Within MS2, SnGe$_{3}$Te$_{4}$(010) surface [Cm] (10.6 Å thick) is found to have a valence band maximum below the vacuum level of 4.66 eV.

Within DFT (LDA), a (11-20) film of CsRbI2 (about 11 Å thick ({110} on the underlying cubic axes)) is found to have a valence band maximum below the vacuum level of 5.43 eV.

Al$_{4}$AsSb$_{3}$(11$\bar{2}$0) surface [R3m] (6.4 Å thick) was studied in hybrid DFT (HSE06), where its valence band maximum below the vacuum level equals 5.47 eV.

The (010) surface of Al5GaSb6 [Cm] (19.8 Å film) was studied in HSE06@PBE, where its valence band maximum below the vacuum level equals 5.05 eV.

ZnMgTe$_{2}$(11$\bar{2}$0) surface [P3m1] (6.6 Å thick) was studied in DFT-PBEsol, where its valence band maximum below the vacuum level equals 5.60 eV.

SnBeAs$_{2}$(11$\bar{2}$0) surface [R3m] (7.9 Å thick) was studied in DFT (LDA), where its valence band maximum below the vacuum level equals 5.06 eV.

rutile CoF$_{2}$(100) surface (9.2 Å thick) was studied in DFT-PBEsol, where its valence band maximum below the vacuum level equals 5.67 eV.

Within HSE06@PBE, AlInSb$_{2}$(11$\bar{2}$0) surface [R3m] (9.0 Å thick) is found to have a valence band maximum below the vacuum level of 4.99 eV.

The (100) surface of CsRbGa2S4 [C2] (7.1 Å film) was studied in DFT-PBE, where its valence band maximum below the vacuum level equals 4.68 eV.

Within DFT-PBE, the (001) surface of InNbO4 [P2/c] (7.8 Å film) is found to have a valence band maximum below the vacuum level of 6.55 eV.

A 2D form of BiSbSeTe$_{2}$ [R3m] (3 ML) was studied in DFT (r2SCAN) (remark: doubtful), where its valence band maximum below the vacuum level equals 4.79 eV.

Within WC, ferroelectric NbLiO$_{3}$(11$\bar{2}$0) surface (10.3 Å thick) is found to have a valence band maximum below the vacuum level of 6.87 eV.

Within HSE03, the (11-20) surface of TiSiC2 [R3m] (4.8 Å film) is found to have a valence band maximum below the vacuum level of 4.42 eV.

CdMgTe$_{2}$(11$\bar{2}$0) surface [R3m] (11.6 Å thick) was studied in r²SCAN+rVV10, where its valence band maximum below the vacuum level equals 5.83 eV.

laurionite-type HPbOBr(100) surface (7.3 Å thick) was studied in LAK, where its valence band maximum below the vacuum level equals 6.82 eV.

Within DFT-PBE, the (010) surface of AlH3 [Pnnm] (3.7 Å film) is found to have a valence band maximum below the vacuum level of 6.19 eV.

Within PBE+D3(BJ), a 2D form of 3R-GaSe (2 ML) is found to have a valence band maximum below the vacuum level of 5.49 eV. As measured, GaSe (P-6m2) has an ionisation energy of 5.4 eV (ultraviolet photoemission in ultrahigh vacuum).

ferroelectric TaLiO$_{3}$(11$\bar{2}$0) surface (7.8 Å thick) was studied in DFT-PBEsol, where its valence band maximum below the vacuum level equals 7.05 eV.

Within DFT-PBE, ZnMgO$_{2}$(100) surface [Pmn2$_{1}$] (8.3 Å thick) is found to have a valence band maximum below the vacuum level of 5.75 eV.

Within HSE06@PBE, a sheet of WSSe [P3m1] (2 layers) (remark: doubtful) is found to have a valence band maximum below the vacuum level of 5.87 eV.

GaIn$_{2}$As$_{3}$(010) surface [Cc] (19.0 Å thick) was studied in DFT (r2SCAN), where its valence band maximum below the vacuum level equals 5.11 eV.

chalcopyrite InCuSe$_{2}$(110) surface (8.2 Å thick) was studied in hybrid DFT (HSE06), where its valence band maximum below the vacuum level equals 5.67 eV. In experiments on InCuSe2 (I-42d), the ionisation energy is 5.65 eV (single crystal, (011) face, photoelectron spectroscopy).

Within HSE06@PBE, the (110) surface of chalcopyrite AgInS2 [I-42d] (6.3 Å film) is found to have a valence band maximum below the vacuum level of 6.65 eV.

Al$_{2}$Ga$_{3}$P$_{5}$(010) surface [Cm] (5.7 Å thick) was studied in HSE06@PBE, where its valence band maximum below the vacuum level equals 5.98 eV.

Within DFT-PBEsol, GaLiSe$_{2}$(110) surface [I$\bar{4}$2d] (6.2 Å thick) is found to have a valence band maximum below the vacuum level of 5.93 eV.

A 2D form of MoWTe$_{4}$ [Pmmn] (2 ML) was studied in HSE06@PBE, where its valence band maximum below the vacuum level equals 4.81 eV.

Al$_{4}$P$_{2}$AsSb(010) surface [Cm] (6.1 Å thick) was studied in DFT-PBE, where its valence band maximum below the vacuum level equals 5.26 eV.

Al$_{2}$PAs(11$\bar{2}$0) surface [P3m1] (3.9 Å thick) was studied in PBE+D4, where its valence band maximum below the vacuum level equals 5.89 eV.

AlGaInP$_{3}$(11$\bar{2}$0) surface [P3m1] (7.9 Å thick) was studied in HSE06@PBE, where its valence band maximum below the vacuum level equals 5.91 eV.

The (001) surface of PdF2 [Pa-3] (7.9 Å film) was studied in DFT-PBEsol (remark: doubtful: the cells may differ in a second way, such as a distortion that only some of them made, so their differences needn't come from the stated change), where its valence band maximum below the vacuum level equals 6.49 eV.

PtCrTe$_{4}$(10$\bar{1}$0) surface [P$\bar{3}$m1] (3.4 Å thick) was studied in DFT-PBEsol, where its valence band maximum below the vacuum level equals 4.88 eV.

Within PBEsol+D3(BJ), the (110) surface of chalcopyrite AgAlS2 [I-42d] (4.0 Å film) is found to have a valence band maximum below the vacuum level of 6.33 eV.